Computed values

Within r2SCAN meta-GGA, orthorhombic Ta3Mo5 (space group Pmmm, #47) is found to have a lattice parameter a of 3.208 Å, a cell length b of 4.497 Å, a lattice parameter c of 9.130 Å, a calculated density of 12.89 g/cc and a nearest-neighbor distance averaged over all atoms of 2.753 Å.

Within PBE+U, monoclinic SrCoC2O6 (space group C2/m, #12) is found to have a lattice parameter a of 8.672 Å, a cell length b of 4.983 Å, a lattice parameter c of 6.243 Å and an angle between the a and c axes of the conventional cell of 116.8 degrees.

InGa4Sb5 (space group Cm) was studied in r2SCAN meta-GGA, where its lattice parameter a equals 14.58 Å, its cell length b equals 4.398 Å, its lattice parameter c equals 10.77 Å, its calculated density equals 5.536 g/cc, its nearest-neighbor distance averaged over all atoms equals 2.671 Å and its angle between the a and c axes of the conventional cell equals 119.5 degrees.

Within DFT (PBEsol), orthorhombic HfSn3O8 (space group Fmm2, #42) (under 3 GPa) is found to have a lattice parameter a of 6.342 Å, a cell length b of 14.68 Å, a lattice parameter c of 14.58 Å, a calculated density of 3.243 g/cc and a nearest-neighbor distance averaged over all atoms of 1.903 Å.

A sheet of InSe was studied in DFT (PBEsol), where its lattice parameter a equals 3.984 Å, its nearest-neighbor distance averaged over all atoms equals 2.636 Å and its vertical distance between the top and bottom atoms equals 5.341 Å.

tetragonal BaPd2Sb2 (space group P4/mmm, #123) (under biaxial strain of -1% in the (001) plane) was studied in DFT (PBEsol), where its lattice parameter a equals 4.453 Å, its lattice parameter c equals 6.156 Å, its calculated density equals 8.076 g/cc, its nearest-neighbor distance averaged over all atoms equals 2.854 Å, its min. Sb–1NN distance equals 2.688 Å and its longest Sb bond length in the first coordination shell equals 3.144 Å.

monoclinic BiVS4 (space group P2/m, #10) (uniaxial strain ε = -0.75% along [010]) was studied in PBE+D3(BJ), where its lattice parameter a equals 5.275 Å, its cell length b equals 3.480 Å, its lattice parameter c equals 6.589 Å, its calculated density equals 5.340 g/cc, its nearest-neighbor distance averaged over all atoms equals 2.417 Å and its min. Bi–1NN distance equals 2.718 Å.

MoTa2VO8 (space group Cm) (+1% biaxial strain in the (001) plane) was studied in DFT (PBE), where its lattice parameter a equals 12.39 Å, its cell length b equals 4.051 Å, its lattice parameter c equals 6.653 Å, its calculated density equals 6.610 g/cc, its nearest-neighbor distance averaged over all atoms equals 1.929 Å and its min. Mo–1NN distance equals 1.792 Å.

Within DFT (PBEsol), monoclinic Co5Pd2 (space group C2/m, #12) (under biaxial strain of +1.5% in the (100) plane) is found to have a lattice parameter a of 8.331 Å, a cell length b of 2.619 Å, a lattice parameter c of 7.685 Å, a calculated density of 10.09 g/cc, a nearest-neighbor distance averaged over all atoms of 2.460 Å and a min. Co–1NN distance of 2.393 Å.

Measurements on unstrained SrRuO3 (orthorhombic, Pnma) find a density of 6.484 g/cm³. SrRuO3 (space group I4/mcm) (-1.6% biaxial strain in the (001) plane) was studied in DFT (PBEsol), where its lattice parameter a equals 5.395 Å, its lattice parameter c equals 8.024 Å, its calculated density equals 6.732 g/cc, its nearest-neighbor distance averaged over all atoms equals 2.072 Å, its min. Sr–1NN distance equals 2.508 Å and its longest Sr bond length in the first coordination shell equals 3.059 Å.

Sn3Ge3N8 (space group Pm) (+1% biaxial strain in the (001) plane) was studied in DFT (PBEsol), where its lattice parameter a equals 8.351 Å, its cell length b equals 3.274 Å, its lattice parameter c equals 8.421 Å, its calculated density equals 5.661 g/cc, its nearest-neighbor distance averaged over all atoms equals 1.898 Å and its min. Sn–1NN distance equals 1.995 Å.

As measured, NaNbO3 (R3c) has a = 5.481, c = 13.685 Å (12 K, neutron powder diffraction). As measured, NaNbO3 (lueshite, Pbcm) has a density of 4.575 g/cm³ (X-ray density). Within DFT (PBE), rhombohedral sodium metaniobate (space group R3c, #161) is found to have a lattice parameter a of 5.541 Å, a lattice parameter c of 13.90 Å, a calculated density of 4.420 g/cc, a nearest-neighbor distance averaged over all atoms of 2.001 Å, a min. O–1NN distance of 1.891 Å and a longest O bond length in the first coordination shell of 1.891 Å.